Calculated properties

| compound | symmetry | measured | functional | result |
|---|---|---|---|---|
| Hg2 S3 Zn1 | Cc, #9 | - | r2SCAN+rVV10 | mean atomic volume 23.2 Å3/atom |
| In2 N4 Sr1 Zr1 | R-3m, #166 | - | r2SCAN | mean atomic volume 15.2 Å3/atom |
| YAuRu2O6 | P1 | - | r2SCAN | mean atomic volume 13.0 Å3/atom |
| CoNbF6 | C2/c | - | r2SCAN+U | maximum on-site magnetic moment 2.63 μ_B; magnetisation μ0M 0.22 T; magnetic energy difference ΔE = E_other − EFM (lowest-energy other order) 12 meV per magnetic atom |
| P2 Pt1 S1 Y2 | Pm, #6 | - | r2SCAN+rVV10 | density 6.58 g/cc; E_compound − E_competing phases 237 meV/atom; cohesive energy of the solid 5.66 eV per atom; electronic DOS g(EF) 0.25 per eV per atom |
| Ba2Mg3O5 | Cmcm | - | r2SCAN | formation energy from the elements -2.82 eV per atom |
| Ta2Mn3Fe | P63/mmc | - | r2SCAN | magnetic moment 0.00 μB/atom |
| K₂C₂N₈·2H₂O | P2₁/c, #14 | - | r2SCAN+rVV10 | formation energy from the elements -0.47 eV per atom |
| Be1 Cd1 O2 | Pca2₁, #29 | - | r2SCAN | magnetic moment 0.00 μB/atom |
| BaMnSbSe4 | Pccm | - | r2SCAN | maximum on-site magnetic moment 4.26 μ_B; magnetisation μ0M 0.00 T; magnetic energy difference ΔE = E_other − EFM (lowest-energy other order) -13 meV per magnetic atom |
| Mn1 Na1 O2 | P2₁/c, #14 | Mn1 Na1 O2 (C2/m): volume = 10.70 Å³/atom (diffraction) | r2SCAN+U | mean atomic volume 10.6 Å3/atom |
| Al2 Mg1 S4 | Pna2₁, #33 | - | r2SCAN | magnetic moment 0.00 μB/atom |